{"formula": "Ag5Au3Si2", "sg": "Pmma", "case": "no spin", "xc": "DFT-r2SCAN", "mean atomic volume [Å3/atom]": 18}
{"formula": "hexagonal strontium yttrate", "sg": "P-6", "xc": "DFT-r2SCAN", "mean atomic volume [Å3/atom]": 15, "experimental value": "SrY2O4 (Pnma): volume = 14.58 Å³/atom (diffraction)"}
{"formula": "rhombohedral Co7H", "sg": "R-3m", "xc": "DFT-PBEsol", "mean atomic volume [Å3/atom]": 9}
{"formula": "ZrCo2", "sg": "P63/mmc", "xc": "DFT-r2SCAN", "mean atomic volume [Å3/atom]": 14, "experimental value": "ZrCo2 (Fd-3m): volume = 13.89 Å³/atom (diffraction)"}